DFT results

FeNbS₂Se₂ (P6̄m2, No. 187) by optB86b-vdW => magnetic moment 0.24 μB/atom
Sr₂RuSnO₆ (C2/m, No. 12) by r2SCAN => magnetic moment 0.20 μB/atom
Ir₃Co₃Al₂ (P6̄m2, No. 187) by vdW-DF2 => magnetic moment 0.68 μB/atom
Co2SSe (P4mm) by PBE+D3(BJ) => magnetic moment 0.12 μB/atom
EuGaO3 (C2/m), +0.8% uniaxial strain along [100] by PBEsol => magnetic moment 1.20 μB/atom
Cr₃Hf₂ZrN₆ (Amm2, No. 38), +1.5% [010]/[100] shear strain by PBEsol => magnetic moment 0.64 μB/atom
Heusler MnNi₂Ge, uniaxially strained by +3% along [001], zero transverse strain by PBE => magnetic moment 0.97 μB/atom
HfMnGe (P6̄2m, No. 189), uniaxially strained by +1.5% along [0001], zero transverse strain by vdW-DF-cx => magnetic moment 0.71 μB/atom
Pr₂S₂Te (I4/mmm, No. 139), under 2 GPa pressure by PBEsol => magnetic moment 0.80 μB/atom
BaFe₂HfO₆ (R3, No. 146), -2% isotropic strain within the (101̄0) plane by PBE => magnetic moment 0.00 μB/atom
kutnahorite (CaMnC₂O₆), cell parameters taken from CaMgC₂O₆ by mBJ => magnetic moment 0.50 μB/atom
cubic Mn₃Ga (Fm3̄m, No. 225), +4.5% uniaxial deformation along [110] by PBEsol => magnetic moment 0.01 μB/atom; vs experimental value: Mn3Ga (cubic D0_3, Fm-3m): saturation moment per atom = 0.133 μB (film, 300 K, on V-buffered MgO, possible atomic disorder)
Fe₂OSe (P4/mmm, No. 123) by PBEsol (remark: not the ground state) => magnetic moment 1.55 μB/atom
MnFe2Al (I4/mmm), +2% biaxial strain in the (100) plane, other dimensions held by WC => magnetic moment 0.00 μB/atom; vs experimental value: unstrained MnFe2Al (Fm-3m): saturation moment per atom = 0.395 μB (magnetization)
Cr₂OSeBr₂ (Pmm2, No. 25) by optB88-vdW => magnetic moment 1.00 μB/atom
MnGeO₃ ilmenite, +2% uniaxial deformation along [0001] by PBEsol => magnetic moment 0.00 μB/atom
Cr₂Cl₅ (C2/c, No. 15) by PBE => magnetic moment 1.00 μB/atom
Ag₅FeGe₂O₈ (C2, No. 5) by PBE+U => magnetic moment 0.31 μB/atom
Ba2PbMoO6 (P4/mmm) by PBE => magnetic moment 0.05 μB/atom
SnReS₄ (Imma, No. 74) by r2SCAN => magnetic moment 0.15 μB/atom
ScBi₂FeO₆ (R3, No. 146), +2% isotropic strain within the (0001) plane by PBEsol+U => magnetic moment 0.50 μB/atom
NiRh2O4 (Fd-3m) by r2SCAN (remark: not the ground state) => magnetic moment 0.00 μB/atom
Sr2FeSb2O6 (I4/mmm) by r2SCAN => magnetic moment 0.00 μB/atom
FeNi₂O₃ (P3̄m1, No. 164) by WC => magnetic moment 0.72 μB/atom
rhombohedral LaFeO3 (R-3c) by r2SCAN => magnetic moment 0.99 μB/atom; vs experimental value: LaFeO3 (orthorhombic perovskite, Pnma): saturation moment per atom = 0.0088 μB (single crystal, in a saturating field, weak ferromagnetic moment of canted antiferromagnet)
Sr2CoF6 (Cmce) by r2SCAN => magnetic moment 0.33 μB/atom
MnNbSi₂ (P2₁, No. 4), +1.6% uniaxial deformation along [010] by LDA => magnetic moment 0.12 μB/atom
TiPS₃ (R3̄, No. 148), +2% biaxial (0001) strain at constant perpendicular cell length by PBE+D3(BJ) => magnetic moment 0.12 μB/atom
TaMoSe₃Te (P3m1, No. 156) by LDA (remark: doubtful) => magnetic moment 0.00 μB/atom
NiFe (C2/m, No. 12) by r2SCAN => magnetic moment 1.72 μB/atom; vs experimental value: Fe0.5Ni0.5 (alloy, Fm-3m): saturation moment per atom = 1.65 μB (magnetisation)
Ba₂LaMnO₅ (P2₁, No. 4) by r2SCAN => magnetic moment 0.44 μB/atom
CoAl (R3̄m, No. 166), ferromagnetic configuration by PBE => magnetic moment 0.34 μB/atom